Simulation summary

wurtzite ZnSe (P63mc)
functional: revPBE+D3(BJ)
formation enthalpy: -0.63 eV atom⁻¹
measured: ZnSe (F-43m): formation enthalpy -163.2 kJ/mol (298 K)

rock-salt SnSe (Fm-3m), +2% biaxial strain in the (001) plane, other dimensions held
functional: GGA-PBEsol
mean nearest-neighbour distance: 2.971 Å
shortest center-to-vertex distance in the Sn coordination polyhedron: 2.971 Å
longest Sn bond length in the first coordination shell: 3.030 Å

rock-salt GaN
functional: WC
remark: without LO-TO splitting
maximum zone-center phonon frequency (no LO-TO splitting): 250 cm⁻¹
measured: GaN (F-43m): highest zone-centre phonon 552 cm⁻¹

IrCo3 (P-6m2), (0001) biaxial strain, ε = -1%
functional: GGA-PBE
net magnetization: 1.25 μB per atom

BaCuF4 (Cmc21)
functional: GGA-PBEsol
N(E) within ~0.4 eV of E_F: 0.344 states/eV per atom

Li2CuO2 (Immm)
functional: GGA-PBEsol
volume: 9.7 Å³/atom
measured: volume 9.62 Å³/atom (diffraction)

ordered Sn0.5Si1.5GeC (Cm)
functional: GGA-PBE
N(E) within ~0.2 eV of E_F: 0.241 states/eV per atom

ordered Si0.25Ge0.75 (P-4m2), (001) biaxial strain, ε = +1.2%
functional: GGA-PBEsol
remark: without LO-TO splitting
maximum zone-center phonon frequency (no LO-TO splitting): 388 cm⁻¹

In2GaAlN4 (R3m)
functional: GGA-PBEsol
m_h* (harmonic average over directions): 0.186 m₀

BiSc2GaN4 (C2/m), in the YSc2GaN4 lattice
functional: GGA-PBEsol
calculated E_g: 0.90 eV

SnSi11 (Pmm2), on the lattice of GeSi11
functional: GGA-PBE
remark: doubtful: the gap is so narrow that the bands may be crossed or inverted
calculated minimum direct band gap: 0.235 eV

AlB4N5 (Cm), under 8 GPa pressure
functional: rev-vdW-DF2
longest Al bond length in the first coordination shell: 1.827 Å
volume change: -11.16 %

ordered Sn0.1Ge0.9 (Imm2), +2.25% [100] uniaxial strain, lateral dimensions fixed
functional: GGA-PBEsol
mean nearest-neighbour distance: 2.489 Å
shortest center-to-vertex distance in the Ge coordination polyhedron: 2.472 Å
longest Ge bond length in the first coordination shell: 2.641 Å

CoCuSn (P63/mmc)
functional: GGA-PBEsol
volume: 13.8 Å³/atom

ordered WS0.25Se1.75 (P3m1)
functional: PBE0@PBE
calculated E_g: 1.93 eV

ordered In0.75Ga0.25Te0.5Se0.5 (C2)
functional: r2SCAN meta-GGA
volume: 30.6 Å³/atom